With GGA-PBE, we obtain for MgCu₃S₄ [No. 99] (at 4 GPa) a calculated band gap E_g of 0.00 eV.
Calculations on CsSb2Se4 [P-1] (+3% biaxial strain in the (001) plane) with GGA-PBEsol yield a calculated band gap E_g of 0.91 eV.
With DFT-LDA, we obtain for RbKMg₂F₆ [No. 123] (-2.4% biaxial strain in the (001) plane) a calculated band gap E_g of 7.22 eV.
With revPBE, we obtain for Hf₃WC₄ [No. 221] (on the lattice of Nb3WC4) a calculated band gap E_g of 0.00 eV.
Calculations on ordered AlP₀.₅As₀.₅ [No. 6] with rSCAN yield a calculated band gap E_g of 1.56 eV.
Calculations on cubic potassium hexabromostannate(IV) (on the lattice of K2SeBr6) with PBE0@PBE yield a calculated band gap E_g of 2.89 eV.
Calculations on Ca₃BN₃ [No. 123] with r²SCAN yield a calculated band gap E_g of 0.86 eV.
With r²SCAN+D3(BJ), we obtain for LiIn₃ [No. 221] a calculated band gap E_g of 0.00 eV.
Calculations on LaIn₂BO₆ [No. 155] with HSE06@PBE yield a calculated band gap E_g of 2.01 eV.
With DFT-LDA, we obtain for α-tin(II) oxide [No. 129] (+1.2% biaxial strain in the (001) plane) a calculated band gap E_g of 0.19 eV. In the lab, unstrained SnO (P4/nmm) shows a band gap of 0.7 eV (indirect, approximate).
Calculations on molybdenum mononitride (MoN) [No. 194] (-1.5% biaxial strain in the (0001) plane) with r²SCAN yield a calculated band gap E_g of 0.00 eV. Experiment gives unstrained MoN (P63mc) a band gap of 0 eV (a metal, no gap).
With r²SCAN, we obtain for Cd₃ZnS₃Se [No. 160] a calculated band gap E_g of 1.54 eV.
Calculations on GeSi2N4 [Pm] with B3LYP yield a calculated band gap E_g of 5.50 eV.
Calculations on Cu₂AlGaS₄ [No. 164] with PBEsol0 yield a calculated band gap E_g of 2.34 eV.
With GGA-PBE, we obtain for GaAlPSb [No. 160] (+1% biaxial strain in the (0001) plane) a calculated band gap E_g of 0.25 eV.
Calculations on a 2D slab of indium(II) sulfide (InS) with GGA-PBEsol yield a calculated band gap E_g of 1.60 eV.
Calculations on orthorhombic barium metatitanate (-1% biaxial strain in the (001) plane) with GLLB-SC yield a calculated band gap E_g of 4.40 eV. In the lab, BaTiO3 (perovskite) shows a band gap of 3.2 eV (approximate, undoped).
Calculations on Sr₃Zr₂O₇ [No. 139] (on the lattice of Sr3Ru2O7) with optB88-vdW yield a calculated band gap E_g of 3.45 eV.
Calculations on tetragonal strontium zirconium trioxide [No. 140] (+2.4% biaxial strain in the (001) plane, other dimensions held) with GGA-PBEsol yield a calculated band gap E_g of 3.51 eV.
With HSE03, we obtain for ordered Ga₀.₇₅Al₀.₂₅As [No. 38] a calculated band gap E_g of 1.08 eV. As measured, Ga0.75Al0.25As (alloy, F-43m) has a band gap of 1.81 eV (film, 300 K, direct, reflectivity).
With GGA-PBE, we obtain for CoCu3Al8 [C2] (+1.5% biaxial strain in the (001) plane, other dimensions held) a calculated band gap E_g of 0.00 eV.
With GGA-PBE, we obtain for hafnium(IV) silicate (HfSiO₄) [No. 65] a calculated band gap E_g of 1.98 eV. As measured, HfSiO4 (amorphous) has a band gap of 6.0 eV.
Calculations on magnesium tin nitride (MgSnN₂) [No. 156] (at 4 GPa) with GGA-PBEsol yield a calculated band gap E_g of 0.00 eV. Measurements on MgSnN2 (alloy, Fm-3m) at ambient pressure find a band gap of 2.3 eV.
With GGA-PBE, we obtain for NaBaTiBiO₆ [No. 216] a calculated band gap E_g of 0.27 eV.